## cubic Ge3NbSe8 (Pm-3m), pressure: 4.5 GPa
DFT-PBEsol results
density of states within about 0.4 eV of the Fermi energy: 0.622 states/eV per atom

## CdS (P-6m2)
PBE+D3 results
remark: doubtful
density of states within about 0.2 eV of the Fermi energy: 0.140 states/eV per atom

## MgZnGe2O6 (R3)
mBJ results
calculated bandgap: 4.9 eV

## CoPtO2 delafossite, under uniaxial strain of +3% in the [0001] direction
DFT (r2SCAN) results
mean magnitude of the group velocity on the Fermi surface: 5.949 10⁵ m/s

## SnGeS2 (Pmc21)
GW (G0W0 from PBE) results
calculated smallest valence-to-conduction band gap at the same k-point: 1.545 eV

## α-MnSO4, +0.75% (100) biaxial strain
DFT-PBE results
a-axis lattice constant: 5.301 Å
b: 8.238 Å
lattice parameter c: 6.975 Å
calculated density: 3.293 g/cm³
average nearest-neighbour interatomic distance: 1.590 Å
shortest S–neighbor distance in the first coordination shell: 1.474 Å
measured: MnSO4 (Cmcm): a = 5.267, b = 8.046, c = 6.848 Å (diffraction, on the paper's own axes); unstrained MnSO4 (α, Cmcm): density = 3.46 g/cm³ (X-ray density, from lattice constants)

## AuAlSe2 (Pmn21), +1.2% uniaxial strain along [100]
PBE+D3(BJ) results
a-axis lattice constant: 3.974 Å
b: 10.76 Å
lattice parameter c: 4.354 Å
calculated density: 6.815 g/cm³
average nearest-neighbour interatomic distance: 2.457 Å
shortest Se–neighbor distance in the first coordination shell: 2.381 Å

## Nd2CuS4 (I4/mmm)
DFT-PBEsol results
remark: doubtful
density of states within about 0.2 eV of the Fermi energy: 0.882 states/eV per atom
spin polarization near the Fermi level: 76.90 %

## orthorhombic In4Au (Ccce)
WC results
calculated bandgap: 0.0 eV

## rhombohedral Ga2CoRe3V2 (R3m)
MACE-MPA-0 (machine-learned potential) results
remark: without LO-TO splitting
highest-frequency Γ mode without LO–TO splitting: 242 cm⁻¹

## trigonal Co2RuSi6 (P-3m1), +2% (11-20) biaxial strain
MACE-MPA-0 (machine-learned potential) results
volume per atom: 14 Å³/atom

## NiRu2 (P-3m1)
DFT (LDA) results
remark: without LO-TO splitting
highest-frequency Γ mode without LO–TO splitting: 266 cm⁻¹

## rhombohedral PbSi4Ge5 (R3m)
DFT-PBE results
calculated bandgap: 0.0 eV

## CsCl-type CsF
GW (G0W0 from PBE) results
calculated smallest valence-to-conduction band gap at the same k-point: 8.846 eV

## rhombohedral ZnMgTe2 (R3m)
DFT-PBEsol results
calculated bandgap: 1.4 eV

## tetragonal HfGeO4 (P-4m2)
B3LYP results
calculated bandgap: 2.6 eV